Computed values

r2SCAN+D3(BJ)+SOC predicts that tetragonal double perovskite Cs₂AgAuCl₆ has a mean atomic volume of 29 Å3/atom. Measurements on it find a volume of 29.98 Å³/atom (diffraction). PET-OMAD-S (machine-learned potential) predicts that NbMo (#129) has a mean atomic volume of 16 Å3/atom. PET-OMat-S (machine-learned potential) gives HfCo₄As₂ (#136) a mean atomic volume of 13 Å3/atom. r2SCAN+rVV10 predicts that Hf₃Cu (#123) has a mean atomic volume of 19 Å3/atom. r2SCAN gives hexagonal SrNiO₃ a mean atomic volume of 12 Å3/atom. PBEsol gives CeLuGa₂O₆ (#155) a mean atomic volume of 11 Å3/atom. WC gives Li₁₀CuAgO₈ (#12) a mean atomic volume of 10 Å3/atom. r2SCAN predicts that Na₂Li₂ZrS₃O (#8) has a mean atomic volume of 18 Å3/atom. PET-OMat-S (machine-learned potential) predicts that Zr₂TiV₃N₈ (#8) has a mean atomic volume of 10 Å3/atom. PET-OMat-S (machine-learned potential) gives MgPd8 (I4/mmm) a mean atomic volume of 15 Å3/atom. PET-OMAD-S (machine-learned potential) gives InGaTe₃ (#14) a mean atomic volume of 33 Å3/atom. r2SCAN predicts that Mo₃Pb (#223) has a mean atomic volume of 17 Å3/atom.